Calculated properties

compound; symmetry; system; functional; calculated bandgap energy [eV]; expt.
Lu2Ni2Ga; Immm; -; DFT-HSE06; 0.00; -
Y2TeSeF2; C2/m; (010) biaxial strain, ε∥ = +1%, ε⊥ = 0; DFT-HSE06; 1.60; -
Ti2Sn2Te3SSe4; P1; -; PBEsol0; 1.56; -
AlB2N3; Cm; uniaxial [100] strain of -3%; DFT-HSE06; 3.98; -
rubidium sodium yttrium chloride RbNa2YCl6; R3; -; SOGGA11-X; 8.34; -
OsRbCsO2F4; Cm; under biaxial strain of +1.5% in the (001) plane; optB88-vdW; 1.30; -
zirconium silver aluminum silicide Zr3AgAl3Si2; P-62m; -; HSE12s+SOC; 0.00; -
BeZn4S4Te; R3m; -3.6% uniaxial strain along [11-20]; DFT-PBEsol; 0.00; -
lead silicide PbSi3; Fmm2; -; SCAN; 0.00; -
CsSnBr3; R-3c; -; DFT-PBEsol; 0.48; -
Ba3BeN2O; P4/mmm; -; DFT-HSE06; 1.40; -
Ag2CdSnSSe3; Cm; -; DFT-HSE06; 0.85; -
Al2SeS; R3m; -; HSE06+D3(BJ); 2.05; -
monoclinic Cu2SiS3; -; strained +1.8% in shear between [010] and [100]; DFT-r2SCAN; 1.61; unstrained Cu2SiS3 (Cc): band gap 2.56 eV (powder)
GaBNP; P3m1; under biaxial strain of -2.4% in the (0001) plane; PBE0@PBE; 2.06; -
barium copper oxide BaCu2O2; I4_1/amd; strained +1.5% in shear between [100] and [001]; sX-LDA; 2.99; -
sodium telluride NaTe; P6_3/mmc; -; DFT-PBEsol; 0.16; -
Ti3NbGa2N2; P3m1; -; DFT-PBEsol; 0.00; -
copper rhodium oxide CuRhO2; P6_3/mmc; -; PBEsol+U; 0.67; CuRhO2 (R-3m): optical gap 1.9 eV (roughly, at an unstated temperature, by diffuse reflectance, on a powder)
lithium strontium antimonide Li4SrSb2; R-3m; strained +1.5% in shear between [1-100] and [0001]; DFT-HSE06; 1.12; -
aluminum telluride Al2Te3; R-3m; -; DFT-r2SCAN; 0.00; Al2Te3 (phase not stated): band gap 2.5 eV
HfSi3O8; C2/m; -; LAK; 4.30; -
ordered CdSe0.5Te0.5; P3m1; -; DFT-r2SCAN; 0.66; -
Nb-V-Au compound NbV2Au3; P4/mmm; -; rVV10; 0.00; -
alpha-PbO2-type GeO2; -; -; HSEsol; 3.91; GeO2 (rutile, P42/mnm): band gap 4.68 eV (10 K, optical absorption)
yttrium silver fluoride YAgF4; P4/mmm; -; DFT-PBEsol; 2.53; -
hafnium titanium sulfide Hf2TiS6; P-3m1; under biaxial strain of +1% in the (0001) plane; HSE06+D3; 1.39; -
MgYAl4; Immm; -; DFT-HSE06; 0.00; -
InAl2P2Sb; P3m1; on the lattice of GaAl2P2Sb; DFT-HSE06; 0.00; -
ScSn; Cmcm; -; DFT-PBEsol; 0.00; -
ordered Sn0.2Si0.3Ge0.5; R3m; strained +2.25% in shear between [0001] and [1-100]; DFT (LDA); 0.00; -
calcium silicide CaSi2; P6/mmm; lattice fixed to that of BaSi2; DFT-PBEsol; 0.00; unstrained CaSi2 (3-layer polytype, R-3m): band gap 0 eV (metallic, no gap)